Crystal & Space group & Theory & Volume [Å^3/atom] & measured \\
\hline
HgSSe2Zn2 & #8 & r2SCAN & 23.6 & - \\
Ge4NiPdPt6 & #6 & r2SCAN & 15.3 & - \\
Nb6Si3S3Te2Se & P31m & rev-vdW-DF2 & 20.4 & - \\
ordered Mg0.5Zn0.5Pb3S4 & #2 & PET-OMAD-S (machine-learned potential) & 23.4 & - \\
LuO4P & #125 & MACE-MPA-0 (machine-learned potential) & 10.6 & LuO4P (I41/amd): volume 11.44 Å³/atom (298 K, diffraction) \\
SnZr3 & #63 & r2SCAN & 22.3 & SnZr3 (Pm-3n): volume 22.31 Å³/atom (diffraction) \\
Fe3GaSi2 & #191 & PBEsol & 13.0 & - \\
ScCrO4 & I41/amd & MACE-MPA-0 (machine-learned potential) & 12.1 & - \\
Al5BN6 & #189 & r2SCAN+rVV10 & 11.8 & - \\
CaCdO4SnZn & #6 & MACE-MPA-0 (machine-learned potential) & 16.6 & - \\
moncheite (PtTe2) & - & r2SCAN & 26.1 & volume 24.43 Å³/atom (diffraction) \\
ordered Sn0.5Ge0.5O2 & #109 & r2SCAN & 10.7 & - \\
Y4PdNi & C2/c & PET-OMat-S (machine-learned potential) & 25.5 & - \\
IrY5Zn4 & #123 & r2SCAN & 22.1 & - \\
InMg3Pd2 & #123 & r2SCAN & 17.9 & - \\
AsBaF & #63 & PBEsol & 23.2 & - \\
ordered Ba1.5Sr0.5PdAg3Ga4 & #42 & PET-MAD-S 1.6 (machine-learned potential) & 22.5 & - \\
Ba2CrFO3 & #129 & r2SCAN & 15.6 & - \\
Fe2Co2Al & R-3m & PBEsol & 11.3 & - \\
Br5CsInRb & #47 & vdW-DF3-opt2 & 38.7 & - \\
Al2As5Ga2In3P2 & #8 & MACE-MPA-0 (machine-learned potential) & 25.2 & - \\
Ca2O4Pd & #227 & PBEsol & 14.0 & - \\
Ag2Cl6MnPb & #148 & r2SCAN & 26.0 & - \\
Ba2Y2SbAs & Cmcm & MACE-MPA-0 (machine-learned potential) & 34.3 & - \\